{"compound": "SnC", "space_group": "P63mc", "system": "+0.8% uniaxial strain along [11-20]", "method": "DFT (r2SCAN)", "length of lattice vector a [Å]": 3.570, "lattice parameter c [Å]": 11.66, "density [g/cm³]": 6.715, "average nearest-neighbor distance [Å]": 2.186, "min. Sn–1NN distance [Å]": 2.185, "maximum distance from Sn to its first-shell neighbors [Å]": 2.193}
{"compound": "calcium selenite", "space_group": "P21/c, #14", "method": "DFT (r2SCAN)", "length of lattice vector a [Å]": 6.401, "length of lattice vector b [Å]": 6.809, "lattice parameter c [Å]": 8.191, "density [g/cm³]": 3.898, "average nearest-neighbor distance [Å]": 1.840, "angle β between the conventional lattice vectors a and c [degrees]": 127.1}
{"compound": "AgPbOBr", "space_group": "P4/nmm, #129", "system": "4 GPa", "method": "r²SCAN+rVV10", "length of lattice vector a [Å]": 3.858, "lattice parameter c [Å]": 12.12, "density [g/cm³]": 7.569, "average nearest-neighbor distance [Å]": 2.508, "min. O–1NN distance [Å]": 2.282, "maximum distance from O to its first-shell neighbors [Å]": 2.282}
{"compound": "C4H9PO4Se", "space_group": "Pc", "method": "HSE06+D3", "length of lattice vector a [Å]": 7.361, "length of lattice vector b [Å]": 5.188, "lattice parameter c [Å]": 13.48, "density [g/cm³]": 1.786, "average nearest-neighbor distance [Å]": 1.252, "angle β between the conventional lattice vectors a and c [degrees]": 123.4}
{"compound": "SeOH2", "space_group": "Pca21, #29", "system": "6 GPa", "method": "HSE06+D3", "length of lattice vector a [Å]": 4.055, "length of lattice vector b [Å]": 6.593, "lattice parameter c [Å]": 5.989, "density [g/cm³]": 4.023, "average nearest-neighbor distance [Å]": 1.235, "min. Se–1NN distance [Å]": 1.482}
{"compound": "W2CrSe4Te2", "space_group": "P3m1, #156", "system": "2 GPa", "method": "r²SCAN+rVV10", "length of lattice vector a [Å]": 3.327, "lattice parameter c [Å]": 20.15, "density [g/cm³]": 8.519, "average nearest-neighbor distance [Å]": 2.551, "min. W–1NN distance [Å]": 2.535, "maximum distance from W to its first-shell neighbors [Å]": 2.536}
{"compound": "InGaBi2", "space_group": "Fdd2", "method": "DFT (PBEsol)", "length of lattice vector a [Å]": 9.211, "length of lattice vector b [Å]": 9.233, "lattice parameter c [Å]": 12.98, "density [g/cm³]": 7.253, "average nearest-neighbor distance [Å]": 2.782}
{"compound": "Ru2CuAl", "space_group": "P4/mmm, #123", "method": "DFT (r2SCAN)", "length of lattice vector a [Å]": 4.162, "lattice parameter c [Å]": 2.980, "density [g/cm³]": 9.416, "average nearest-neighbor distance [Å]": 2.559}
{"compound": "krypton", "space_group": "Fm-3m, #225", "method": "HSE06+D3", "length of lattice vector a [Å]": 6.028, "density [g/cm³]": 2.541, "average nearest-neighbor distance [Å]": 4.262, "shortest Kr–X distance (X any atom) [Å]": 4.262, "expt.": "a = 5.721 Å (fcc, 58 K); Kr (solid, Fm-3m): density 3.09 g/cm³ (solid, cryogenic)"}
{"compound": "CuHg2InS4", "space_group": "Cm, #8", "system": "-1.2% isotropic strain within the (100) plane", "method": "DFT (r2SCAN)", "length of lattice vector a [Å]": 15.17, "length of lattice vector b [Å]": 3.990, "lattice parameter c [Å]": 6.876, "density [g/cm³]": 6.326, "average nearest-neighbor distance [Å]": 2.396, "min. S–1NN distance [Å]": 2.283}
{"compound": "GeSiC", "space_group": "Ima2, #46", "system": "3 GPa", "method": "DFT (r2SCAN)", "length of lattice vector a [Å]": 2.568, "length of lattice vector b [Å]": 5.250, "lattice parameter c [Å]": 11.83, "density [g/cm³]": 4.696, "average nearest-neighbor distance [Å]": 1.857, "min. Ge–1NN distance [Å]": 2.134}
{"compound": "Ga2AlN2P", "space_group": "P63mc, #186", "system": "-1.5% strain applied along the [1-100] axis", "method": "r²SCAN+rVV10", "length of lattice vector a [Å]": 3.349, "lattice parameter c [Å]": 16.85, "density [g/cm³]": 4.527, "average nearest-neighbor distance [Å]": 1.982, "min. Ga–1NN distance [Å]": 1.944, "maximum distance from Ga to its first-shell neighbors [Å]": 2.038}
{"compound": "C8H7SbTe2", "space_group": "P21, #4", "system": "-0.5% isotropic strain within the (001) plane", "method": "r²SCAN+D3(BJ)", "length of lattice vector a [Å]": 3.776, "length of lattice vector b [Å]": 11.19, "lattice parameter c [Å]": 11.92, "density [g/cm³]": 3.191, "average nearest-neighbor distance [Å]": 1.313, "min. Sb–1NN distance [Å]": 1.777}
{"compound": "BaInGaO4", "space_group": "Imma, #74", "method": "hybrid DFT (HSE06)", "length of lattice vector a [Å]": 6.401, "length of lattice vector b [Å]": 6.803, "lattice parameter c [Å]": 9.391, "density [g/cm³]": 6.268, "average nearest-neighbor distance [Å]": 2.128}
{"compound": "LaCN2Cl", "space_group": "P21/m, #11", "system": "-3.6% isotropic strain within the (001) plane", "method": "DFT (PBEsol)", "length of lattice vector a [Å]": 5.117, "length of lattice vector b [Å]": 3.841, "lattice parameter c [Å]": 7.723, "density [g/cm³]": 4.773, "average nearest-neighbor distance [Å]": 1.823, "min. Cl–1NN distance [Å]": 2.996, "expt.": "LaCN2Cl (P21/m): a = 5.33, b = 4.03, c = 7.545 Å (single crystal, 293 K, single-crystal X-ray diffraction, on the paper's own axes)"}
{"compound": "In3B2As5", "space_group": "Imm2", "system": "+1.5% biaxial strain in the (100) plane", "method": "DFT (r2SCAN)", "length of lattice vector a [Å]": 3.837, "length of lattice vector b [Å]": 19.69, "lattice parameter c [Å]": 5.860, "density [g/cm³]": 5.555, "average nearest-neighbor distance [Å]": 2.290, "min. As–1NN distance [Å]": 2.110}
{"compound": "Ti3PbO", "space_group": "Pm-3m, #221", "method": "DFT (r2SCAN)", "length of lattice vector a [Å]": 4.254, "density [g/cm³]": 7.914, "average nearest-neighbor distance [Å]": 2.303}
{"compound": "Ta2Co2Al", "space_group": "P4/mbm", "method": "DFT (r2SCAN)", "length of lattice vector a [Å]": 6.821, "lattice parameter c [Å]": 3.059, "density [g/cm³]": 11.82, "average nearest-neighbor distance [Å]": 2.504}
{"compound": "SrAgAl3Ga3", "space_group": "P4mm, #99", "method": "DFT (r2SCAN)", "length of lattice vector a [Å]": 4.500, "lattice parameter c [Å]": 8.027, "density [g/cm³]": 4.960, "average nearest-neighbor distance [Å]": 2.692, "min. Ag–1NN distance [Å]": 2.614, "maximum distance from Ag to its first-shell neighbors [Å]": 2.667}
{"compound": "Ga3AlPSb3", "space_group": "R3m", "method": "DFT (r2SCAN)", "length of lattice vector a [Å]": 4.237, "lattice parameter c [Å]": 41.42, "density [g/cm³]": 4.892, "average nearest-neighbor distance [Å]": 2.546}
{"compound": "ZrPdAuTl", "space_group": "F-43m, #216", "method": "DFT (r2SCAN)", "length of lattice vector a [Å]": 6.731, "density [g/cm³]": 13.05, "average nearest-neighbor distance [Å]": 2.914}
{"compound": "Cs2YScS4", "space_group": "P-3m1, #164", "method": "hybrid DFT (HSE06)", "length of lattice vector a [Å]": 3.984, "lattice parameter c [Å]": 15.94, "density [g/cm³]": 4.002, "average nearest-neighbor distance [Å]": 2.888}
{"compound": "Li7TaO6", "space_group": "R3", "method": "hybrid DFT (HSE06)", "length of lattice vector a [Å]": 5.517, "lattice parameter c [Å]": 14.57, "density [g/cm³]": 4.222, "average nearest-neighbor distance [Å]": 1.917, "min. Ta–1NN distance [Å]": 1.980, "maximum distance from Ta to its first-shell neighbors [Å]": 2.024}
{"compound": "In3Ga4AlAs8", "space_group": "Pm, #6", "method": "DFT (r2SCAN)", "length of lattice vector a [Å]": 6.789, "length of lattice vector b [Å]": 4.112, "lattice parameter c [Å]": 14.25, "density [g/cm³]": 5.217, "average nearest-neighbor distance [Å]": 2.487, "angle β between the conventional lattice vectors a and c [degrees]": 90.02}